Simulation summary

- Mg$_{3}$InAlN$_{4}$ (Cc, No. 9), neutral N monovacancy (next to 1 Al, 1 In and 4 Mg), 36-atom simulation cell: DFT-PBEsol calculated widest gap near the Fermi level 1.665 eV, calculated gap between filled and empty levels 0.000 eV
- Cd$_{4}$ZnSeTe$_{4}$ (Cm, No. 8), neutral Te monovacancy (site 2 of 4), 30-atom simulation cell: DFT-HSE06 calculated widest gap near the Fermi level 1.919 eV, calculated gap between filled and empty levels 1.919 eV
- CdHg$_{2}$ZnTe$_{4}$ (P-4m2, No. 115): DFT-r2SCAN calculated widest gap near the Fermi level 0.362 eV, calculated gap between filled and empty levels 0.362 eV
- SbBO$_{3}$, P atom occupying a Sb lattice site in a sheet, 1-in-6 replacement: DFT-HSE06 calculated widest gap near the Fermi level 4.727 eV, calculated gap between filled and empty levels 4.727 eV
- Si$_{15}$C (Cmm2, No. 35), neutral C self-interstitial, 32-atom simulation cell: sX-LDA calculated widest gap near the Fermi level 0.398 eV, calculated gap between filled and empty levels 0.398 eV
- MgHgSn$_{2}$P$_{4}$ (I-4, No. 82): HISS calculated widest gap near the Fermi level 1.796 eV, calculated gap between filled and empty levels 1.796 eV
- ordered Sc$_{0.5}$In$_{0.5}$N (P4mm, No. 99): DD-RSH-CAM calculated widest gap near the Fermi level 1.698 eV, calculated gap between filled and empty levels 1.698 eV
- Rb2NiF4 (I4/mmm), Fe substituting for Ni, 1 in 4: DD-RSH-CAM (remark: doubtful) calculated widest gap near the Fermi level 6.629 eV
- ScTaO4 (P21/c), S substituting for O (next to 1 Sc and 2 Ta), 1 in 24: MS-B86bl calculated widest gap near the Fermi level 2.503 eV, calculated gap between filled and empty levels 2.503 eV
- monoclinic magnesium wolframate: GW (G0W0 from r²SCAN) calculated widest gap near the Fermi level 5.490 eV, calculated gap between filled and empty levels 5.490 eV [expt.: optical gap = 4.17 eV (at an unstated temperature, by ultraviolet–visible spectroscopy, on a sample made by solid-state reaction)]
- CaBi$_{2}$ZrO$_{6}$ (R3, No. 146), neutral Zr on the Bi site (site 2 of 2), 30-atom simulation cell: mBEEF (remark: doubtful) calculated widest gap near the Fermi level 1.256 eV
- ordered CrS$_{1.5}$Se$_{0.5}$ (P3m1, No. 156): HISS calculated widest gap near the Fermi level 0.362 eV, calculated gap between filled and empty levels 0.362 eV
- BaTiO$_{3}$ (barium metatitanate) (C222$_{1}$, No. 20), Pd atom occupying a Ti lattice site (site 1 of 2), 1-in-6 replacement: CAM-B3LYP calculated widest gap near the Fermi level 6.133 eV, calculated gap between filled and empty levels 6.133 eV [expt.: undoped BaTiO3 (tetragonal, P4mm): band gap = 3.2 eV (approximate)]
- PbCd$_{5}$Se$_{6}$ (R3, No. 146), neutral Cd monovacancy (site 2 of 3), 24-atom simulation cell: DSH+SOC calculated widest gap near the Fermi level 1.266 eV, calculated gap between filled and empty levels 1.266 eV
- Y$_{4}$Ru$_{6}$SiGe$_{9}$ (P1, No. 1), middle pair: DFT-HSE06 calculated widest gap near the Fermi level 0.217 eV, calculated gap between filled and empty levels 0.217 eV
- sanmartinite (zinc tungsten oxide), Ga atom occupying a W lattice site, dopant: Ga, 25%: r²SCAN+D3(BJ)-ATM calculated widest gap near the Fermi level 2.214 eV, calculated gap between filled and empty levels 0.000 eV
- C$_{2}$BiO$_{3}$ (C2/m, No. 12), neutral O monovacancy (5-fold site), 36-atom simulation cell: DSH calculated widest gap near the Fermi level 2.914 eV, calculated gap between filled and empty levels 2.914 eV
- As$_{2}$S$_{3}$ (arsenious sulfide) (Pnma, No. 62), Ge atom occupying an As lattice site (5-fold site), dopant: Ge, 6.25%: rVV10 (remark: doubtful: the cells may differ in a second way, such as a distortion that only some of them made, so their differences needn't come from the stated change) calculated widest gap near the Fermi level 0.586 eV, calculated gap between filled and empty levels 0.016 eV [expt.: undoped As2S3 (monoclinic alpha (orpiment), P21/c): band gap = 2.7 eV (optical absorption)]
- Ruddlesden–Popper Sr3Ti2O7 (I4/mmm), Ag substituting for Ti, 25% Ag: DFT-PBEsol calculated widest gap near the Fermi level 0.609 eV, calculated gap between filled and empty levels 0.000 eV [expt.: undoped Sr3Ti2O7 (I4/mmm): band gap = 3.22 eV (powder, photoelectrochemical photocurrent spectrum)]
- Sc$_{3}$In$_{3}$Ga$_{2}$N$_{8}$ (P2/m, No. 10), Si atom occupying a Ga lattice site (site 2 of 2), 1-in-4 replacement: DFT-HSE06 calculated widest gap near the Fermi level 1.515 eV, calculated gap between filled and empty levels 0.000 eV
- NiTiO$_{3}$ (nickel titanium trioxide) (R3c, No. 161), Sb atom occupying a Ni lattice site, 1-in-8 replacement: TPSSh (remark: not the ground state) calculated widest gap near the Fermi level 1.723 eV, calculated gap between filled and empty levels 0.000 eV, net spin moment of the cell 13 μB, largest spin moment on one atom 1.627 μB
- Ca3SiO (Imma): mTASK calculated widest gap near the Fermi level 0.999 eV, calculated gap between filled and empty levels 0.999 eV [expt.: band gap = 0.87 eV (powder, diffuse reflectance)]
- Ca2AsH (Cmcm), Sc substituting for Ca (12-fold site), 1 in 16: DFT-HSE06 calculated widest gap near the Fermi level 1.630 eV, calculated gap between filled and empty levels 0.000 eV
- Ag$_{2}$GeS$_{3}$ (Cmc2$_{1}$, No. 36): DD-RSH-CAM calculated widest gap near the Fermi level 2.092 eV, calculated gap between filled and empty levels 2.092 eV [expt.: band gap = 1.98 eV (optical absorption edge)]